Calculated properties

Crystal & Space group & System & Theory & Remark & Result & expt. \\
\hline
Al2PSb & P3m1 & (11-20) surface, 10.2 Å film & PBEsol & - & ionization potential 4.96 eV & - \\
rhombohedral GeSb$_{2}$S$_{2}$Te$_{2}$ & R3m, rhombohedral & atomically thin sheet, 2 layers & PBE & doubtful: the gap is so narrow that the bands may be crossed or inverted & theoretical band gap 0.05 eV & - \\
willemite-II Si$_{3}$N$_{4}$ & - & selenium atom occupying a nitrogen lattice site, 1 in 16 & PBE+D3 & doubtful & net spin magnetization integrated over the cell 0.481 Bohr magnetons; highest spin magnetic moment among all atomic sites 0.123 Bohr magnetons & - \\
PbGa2O4 & Ama2 & - & SevenNet-l3i5 (machine-learned potential) & - & enthalpy of formation -1.67 eV atom⁻¹ & - \\
tetragonal InAl$_{2}$Sb$_{3}$ & I$\bar{4}$m2, tetragonal & - & r2SCAN & - & lattice parameter a 4.463 Å; length of lattice vector c 18.87 Å; ρ 4.719 g cm⁻³; mean nearest-neighbour (NN) spacing 2.708 Å; shortest nearest-neighbor distance 2.685 Å & - \\
rhombohedral Sn$_{2}$S$_{3}$Se & R$\bar{3}$m, rhombohedral & antimony atom occupying a tin lattice site (next to 6 S), 6.25% Sb & r2SCAN & doubtful: the k-mesh, or the interpolation on it, may be too coarse & mean dopant–neighbour distance over the 6 closest atoms 2.577 Å; volume change per atom -0.238 % & - \\
monoclinic MoReS$_{2}$Se$_{2}$ & Cm, monoclinic & - & PBE+D3(BJ) & - & average DOS within approximately ±0.2 eV of the Fermi level 0.419 states/eV per atom & - \\
monoclinic ZnSnO$_{3}$ & C2/m, monoclinic & - & PBE & - & lattice parameter a 11.42 Å; unit cell dimension b 3.256 Å; length of lattice vector c 8.430 Å; ρ 5.414 g cm⁻³; mean nearest-neighbour (NN) spacing 2.007 Å; conventional unit cell angle β 114.7 deg & - \\
tetragonal Cd$_{2}$ZrO$_{4}$ & I4$_{1}$/amd, tetragonal & nitrogen atom occupying an oxygen lattice site, 1 in 16 & PBE & - & lattice parameter a 6.607 Å; length of lattice vector c 9.379 Å; mean dopant–nearest-neighbour distance 2.097 Å; volume change per atom 0.313 % & - \\
tetragonal Lu$_{2}$Pd$_{2}$Pb & P4/mbm, tetragonal & - & PBEsol & - & enthalpy of formation -0.82 eV atom⁻¹ & - \\
D03 Fe$_{3}$Al & - & - & r2SCAN & - & highest spin magnetic moment among all atomic sites 2.502 Bohr magnetons & ordered moment 2.2 μB (for Fe, Fe_I site with eight Fe neighbours, ordered compound) \\
cubic LaAlO$_{3}$ & - & - & HSE06@PBE & - & theoretical band gap 5.10 eV & LaAlO3 (amorphous): band gap 5.6 eV \\
rhombohedral Nb$_{2}$WMo$_{2}$ (0001) surface & R$\bar{3}$m, rhombohedral & 13.8 Å film & PBEsol & - & work function φ 3.95 eV & - \\
trigonal WSSe & P$\bar{3}$m1, trigonal & atomically thin sheet, 2 layers & HSE06@PBE & - & theoretical band gap 1.58 eV & WSSe (P3m1): optical gap 1.84 eV (film, 1 layer, photoluminescence band centre) \\
monoclinic CaMgH$_{4}$ & P2$_{1}$/m, monoclinic & neutral hydrogen-site vacancy (site 3 of 4), 24-atom cell & PBE & - & average outward breathing displacement of the defect's nearest neighbours -0.009 Å; maximum displacement of a host atom from its unrelaxed position 0.058 Å & - \\
alpha-quartz GeO2 & P3121 & Br substituting for O, 1 in 18 & BLYP & - & theoretical largest energy gap near the Fermi level 2.533 eV; theoretical gap between the highest occupied and lowest unoccupied levels 0.000 eV & undoped GeO2 (hexagonal, quartz type, P3121): band gap 6.6 eV \\
β′-AgZn & - & - & PBEsol & - & volume 15.2 Å³ per atom & volume 15.72 Å³/atom (diffraction) \\
Ir3Ni2 & C2/m & - & SevenNet-l3i5 (machine-learned potential) & - & bulk modulus K 255 GPa & - \\
hexagonal TiC & P6$_{3}$/mmc, hexagonal & - & vdW-DF-cx & - & average DOS within approximately ±0.2 eV of the Fermi level 0.119 states/eV per atom & - \\
trigonal HfTe$_{2}$ & P$\bar{3}$m1, trigonal & atomically thin sheet, 2 layers & r2SCAN & - & average DOS within approximately ±0.2 eV of the Fermi level 0.220 states/eV per atom & - \\
rutile VO$_{2}$ (0 0 1) surface & P4$_{2}$/mnm, tetragonal & 7.1 Å film & PET-OMat-S (machine-learned potential) & - & γ$_{surf}$ 1.51 J/m2 & - \\
monoclinic YNbO$_{4}$ (0 0 1) surface & P2/c, monoclinic & 8.0 Å film & PBE & - & conduction band minimum below the vacuum level 3.61 eV & - \\
tetragonal BaMgSi & P4/nmm, tetragonal & - & PET-OMAD-S (machine-learned potential) & - & enthalpy of formation -0.41 eV atom⁻¹ & - \\
tetragonal ZrO$_{2}$ & P4$_{2}$/nmc, tetragonal & tantalum atom occupying a zirconium lattice site, 1 in 8 & r2SCAN & - & lattice parameter a 3.602 Å; length of lattice vector c 5.197 Å; mean dopant–neighbour distance over the 4 closest atoms 2.003 Å; volume change per atom -0.588 % & - \\
orthorhombic WMoSi$_{4}$ & Cmmm, orthorhombic & - & PBE & doubtful: it includes the strain energy of another functional's geometry & enthalpy of formation -0.41 eV atom⁻¹ & - \\
tetragonal CoNi$_{2}$RuSi$_{8}$ & P4/mmm, tetragonal & - & MS2 & - & average DOS within approximately ±0.4 eV of the Fermi level 0.265 states/eV per atom & - \\
monoclinic Cu$_{2}$SnS$_{3}$ (0 1 0) surface & Cc, monoclinic & 11.4 Å film & HSE06 & - & theoretical minimum direct band gap 0.967 eV & - \\
tetragonal LaCu$_{2}$Ge$_{2}$ & I4/mmm, tetragonal & - & PET-OMat-S (machine-learned potential) & - & volume 18.3 Å³ per atom & - \\
wurtzite ZnS & P63mc & (10-10) surface, 13.3 Å film & PBE0@PBE & - & ionization potential 7.23 eV & ZnS (phase not stated): ionisation energy 7.5 eV (photothreshold) \\
Ca2PbO4 & Pbam & (010) surface, 14.9 Å film & PBE+D3 & doubtful: it includes the strain energy of another functional's geometry & γ$_{surf}$ 1.36 J/m2 & - \\
Pd2GeSi & Pmn21 & (100) surface, 3.5 Å film & LDA & - & average DOS within approximately ±0.2 eV of the Fermi level 0.416 states/eV per atom & - \\
tetragonal K$_{4}$NaCl$_{5}$ & I4/m, tetragonal & neutral potassium-site vacancy, 30-atom cell, from the pure elements & PBEsol & - & ΔE$_{f}$ 5.27 eV & - \\